First-principles data

## AgMgSe4Zn2 (Ama2)
HSE results
computed Eg: 0.00 eV

## Co4Ge6Ta (I-42m)
GGA-PBEsol results
remark: doubtful: the average over energy may be far from the value at the Fermi level itself, and can even change the other way
DOS within ~0.4 eV of EF: 0.561 states/eV per atom

## CO2 phase III
rev-vdW-DF2 results
reciprocal of the direction-averaged inverse hole effective mass: 2.841 m₀

## YIr2Si2 (P4/nmm), -2.4% uniaxial strain along [001]
r²SCAN results
DOS within ~0.2 eV of EF: 0.453 states/eV per atom
energy relative to the unstrained structure: 6.161 meV/atom
uniaxial stress (tension positive): -4.864 GPa

## WHf4C5 (R3m)
r²SCAN results
computed Eg: 0.00 eV

## brookite TiO2 (Pbca)
GGA-PBEsol results
electron effective mass m*: 1.40 m₀
lab value: TiO2 (anatase, I41/amd): electron mass = 1 m_e (single crystal)

## InAl2BSb4 (P-4m2)
PET-OMat-S (machine-learned potential) results
elastic stiffness c44: 32.88 GPa
Poisson's ratio (Voigt–Reuss–Hill average): 0.280
Vickers hardness HV from an empirical formula: 4.029 GPa
longitudinal acoustic velocity (polycrystalline average): 4.237 km s⁻¹
polycrystalline shear wave velocity: 2.342 km s⁻¹
θD from elastic constants: 254.5 K

## GeMnTe4Tl2 (I-42m)
PBEsol+DMFT results
largest lasting magnetic moment of any d shell in the paramagnetic regime: 4.804 μ_B
largest instantaneous d-shell magnetic moment: 4.826 μ_B

## Cu4Hg5Mn (P4/mmm), +2.4% biaxial strain parallel to (001)
AM05 results
DOS within ~0.2 eV of EF: 0.372 states/eV per atom
near-EF spin polarization: -27.56 %
maximum local spin moment: 3.891 μ_B

## Al3Co2Mn (I4/mmm)
PET-OMat-S (machine-learned potential) results
formation energy: -0.47 eV atom⁻¹

## Cu2Pt3 (R-3m), at 5 gigapascals
MEAM (force field) results
volume: 13.8 A^3/atom

## CsCuGeF6 (P312)
PBE0 results
volume: 18.9 A^3/atom

## Au4BiIn2Sb (Cccm)
GGA-PBEsol results
volume: 23.0 A^3/atom

## Ba4I2PbSe (P2/m), -1.5% biaxial strain parallel to (001)
GGA-PBEsol results
computed Eg: 0.00 eV

## CrP2 (P-6m2)
SCAN results
volume: 14.3 A^3/atom

## PPdY (P-6m2)
r²SCAN results
formation energy: -1.39 eV atom⁻¹

## AgBaMg (P4/nmm)
r²SCAN results
incompressibility: 22 GPa

## BaIrK2O5 (Immm), (001) in-plane biaxial strain of +1%, no out-of-plane cell relaxation
r²SCAN results
DOS within ~0.2 eV of EF: 0.719 states/eV per atom
energy relative to the unstrained structure: 1.954 meV/atom
average in-plane normal stress (+ tensile, − compressive): 2.234 GPa

## C28H30O2S2 (P-1), at 4 gigapascals
DFT-LDA results
computed Eg: 0.33 eV

## Hg6MgSe5Te2 (R3m)
PET-OMat-S (machine-learned potential) results
volume: 32.1 A^3/atom

## Cd4PbTe5 (R-3m)
HSE results
remark: doubtful: it includes the strain energy of another functional's geometry
formation energy: -0.41 eV atom⁻¹

## orthorhombic SeSn (Pnma), uniaxial strain ε = +0.75% along [001]
HSE results
computed Eg (direct): 1.423 eV
lab value: unstrained SeSn (orthorhombic (GeS-type, Pnma)): smallest direct gap = 1.07 eV (single crystal, 20 K, photoreflectance)

## Cl6LiNaPb2 (R3), ordered, space group R3, 38% unlike pairs
HSE results
computed Eg: 4.49 eV

## V5Se4 (I4/m), +1.5% biaxial strain in the (001) plane
r²SCAN results
energy relative to the unstrained structure: 4.967 meV/atom
average in-plane normal stress (+ tensile, − compressive): 3.477 GPa

## CuSeTeV6 (P-6)
GGA-PBEsol results
DOS within ~0.2 eV of EF: 0.892 states/eV per atom

## C7H6N4Te3 (P-1)
PET-MAD-S 1.6+D3(BJ) (machine-learned potential) results
volume: 14.9 A^3/atom

## BiCuFe (P4/nmm), uniaxial strain ε = +1.6% along [001]
PET-OMat-S (machine-learned potential) results
volume: 18.0 A^3/atom

## C5FeO5 (C2/c), at 4 gigapascals
r²SCAN+D3(BJ) results
unit cell dimension a: 10.88 Å
lattice parameter b: 6.265 Å
cell length c: 8.521 Å
volumetric mass density: 2.371 g/cm^3
average nearest-neighbor distance: 1.198 Å
shortest bond length from O to its first coordination sphere: 1.138 Å
lab value: C5FeO5 (C2/c): a = 11.71, b = 6.8, c = 9.28 Å (X-ray diffraction, on the paper's own axes)

## Br6CsMo (R-3m)
MACE-MPA-0 (machine-learned potential) results
volume: 38.1 A^3/atom

## MoPd8 (I4/mmm)
GFN1-xTB (tight binding) results
volume: 16.0 A^3/atom

## Nb3W (Immm)
HSE results
volume: 17.3 A^3/atom

## NiPtSi2Ti2 (R3m)
PET-OMat-S+D3(BJ) (machine-learned potential) results
isotropic shear modulus μ (Hill approximation): 84.74 GPa
E_VRH: 218.2 GPa
elastic stiffness c11: 281.5 GPa
elastic stiffness c12: 116.6 GPa
elastic stiffness c13: 108.5 GPa
elastic stiffness c33: 307.4 GPa